Simulation summary

Q: What does optB86b-vdW give for D0a Ni3Nb?
A: The formation energy from the elements is -0.3 eV atom⁻¹.
In experiments on Ni3Nb (Pmmn), the formation enthalpy is -130 kJ/mol (give or take 0.049, by calorimetry).

Q: What does optB86b-vdW give for MnP-type CrAs?
A: The elastic stiffness c33 is 164 GPa, the elastic stiffness c44 is 53.5 GPa and the elastic stiffness c66 is 121 GPa.

Q: What does G₀W₀@r²SCAN, plus r²SCAN's shift by spin-orbit coupling give for orthorhombic PbCsBr3 (geometry optimized at the r²SCAN+rVV10 level)?
A: The calculated electronic band gap is 2.6 eV.

Task: estimate the LAK result for perovskite SrGeO3.
Answer: calculated electronic band gap 1.0 eV
In the lab, SrGeO3 (Pm-3m) shows a band gap of 2.7 eV (cubic perovskite).

Q: What does BLYP give for MnGeAs2 (space group I-42d)?
A: The lattice constant a is 5.917 Å and the cell parameter along the c axis is 11.463 Å.

Task: estimate the HSEsol result for Ruddlesden-Popper Sr2TiO4 (space group I4/mmm).
Answer: maximum Gamma-point phonon wavenumber with the LO-TO correction 753 cm⁻¹

Task: estimate the HSE06 result for InBiBa2Se5 (space group Cmc2_1).
Answer: atomic volume 31 A^3/atom
In experiments on it, the volume is 30.29 Å³/atom (293 K, diffraction).

Task: estimate the r2SCAN result for carlinite (Tl2S).
Answer: lattice constant a 12.345 Å and cell parameter along the c axis 18.774 Å
As measured, it has a = 12.12, c = 18.175 Å (carlinite).

Task: estimate the PBEsol result for FeKO2 (space group Pbca).
Answer: calculated smallest direct band-gap energy E_g,dir 1.57 eV

Q: What does revPBE give for CdI2-type VCl2 (remark: it relaxed far from the starting structure)?
A: The lattice constant a is 3.610 Å and the cell parameter along the c axis is 8.044 Å.
Experiment gives it a = 3.601, c = 5.835 Å (CdI2 type).

Task: estimate the r²SCAN+D4 result for Mn3O4 (space group I41/amd) (remark: in its own antiferromagnetic order).
Answer: magnetization M 0.0 μB/atom
In experiments on it, the saturation moment per atom is 0.264 μB (body-centred tetragonal, 0 K).

Task: estimate the vdW-DF3-opt2 result for D022 TiAl3 (space group I4/mmm).
Answer: atomic volume 16 A^3/atom

Task: estimate the BLYP result for trigonal Se (space group P3_221) (remark: it relaxed far from the starting structure).
Answer: static relative permittivity 2
When it is measured, the static permittivity is 8.5 (trigonal).

Task: estimate the PET-OMAD, harmonic, on a structure that the potential relaxed and DFT didn't result for V2AlC MAX phase (space group P63/mmc) (remark: without LO-TO splitting).
Answer: highest-frequency Γ mode without LO–TO splitting 714 cm⁻¹

Task: estimate the PBE result for B2 AlRu.
Answer: atomic volume 14 A^3/atom
As measured, it has a volume of 13.39 Å³/atom (diffraction).

Q: What does HSE06 give for Fe2MgO4 (space group Imma)?
A: The calculated electronic band gap is 2.7 eV.

Q: What does r2SCAN give for NbSbO4 (space group Pna21)?
A: The calculated electronic band gap is 3.0 eV.
Experiment gives NbSbO4 (Pna21) a band gap of 3.12 eV (powder).

Q: What does PBE0 give for Ti3Nd2BaO10 (space group P2_1/m) (remark: it relaxed far from the starting structure)?
A: The lattice constant a is 7.671 Å, the cell parameter along the b axis is 7.594 Å, the cell parameter along the c axis is 14.484 Å and the angle β between lattice vectors a and c is 97.62 degrees.

Task: estimate the QSGW with the vertex result for YCd4O10B3 (space group Cm) (at the r2SCAN geometry).
Answer: calculated smallest direct band-gap energy E_g,dir 5.56 eV

Q: What does r²SCAN+rVV10 give for ordoñezite (ZnSb2O6)?
A: The atomic volume is 11 A^3/atom.
Experimentally, it has a volume of 11.19 Å³/atom (diffraction).

Q: What does PET-OMat (a learned potential that was trained on PBE), at its own relaxed structure and not DFT's give for β-PbO2?
A: The formation energy from the elements is -0.8 eV atom⁻¹.
Measurements on it find a formation enthalpy of -277.4 kJ/mol (tetragonal, 298 K).

Task: estimate the SCAN result for Bi12SiO20 (space group I23).
Answer: calculated smallest direct band-gap energy E_g,dir 2.97 eV

Task: estimate the HSE06, corrected for spin-orbit coupling result for Tl-2212 (Cu2CaBa2Tl2O8).
Answer: calculated electronic band gap 1.3 eV

Task: estimate the BEEF-vdW result for orthorhombic CuTe.
Answer: atomic volume 25 A^3/atom
Measurements on it find a volume of 22.45 Å³/atom (diffraction).